HISS gives manganese ditelluride in Cmcm a largest atomic spin magnetic moment of 4.219 μ_B. Measurements on MnTe2 (Pa-3) find an ordered moment of 4.28 μB (for Mn, 4 K, neutron diffraction).

DFT-r2SCAN predicts that the (110) surface plane of cupric molybdate in Cmcm (9.6 Å thick film) (remark: doubtful: differences from other cells or methods may come from unequal k-meshes, smearings or other settings) has a largest atomic spin magnetic moment of 0.364 μ_B.

DFT-HSE06 predicts that the (11-20) surface plane of MnCu<sub>3</sub>Al<sub>6</sub> in P3m1 (6.1 Å thick film) has a largest atomic spin magnetic moment of 4.125 μ_B.

TASK gives a Cd-for-Li substitution in LiBa<sub>2</sub>CuP<sub>2</sub> in P-6m2 (1/4 substitution) a largest atomic spin magnetic moment of 0.072 μ_B.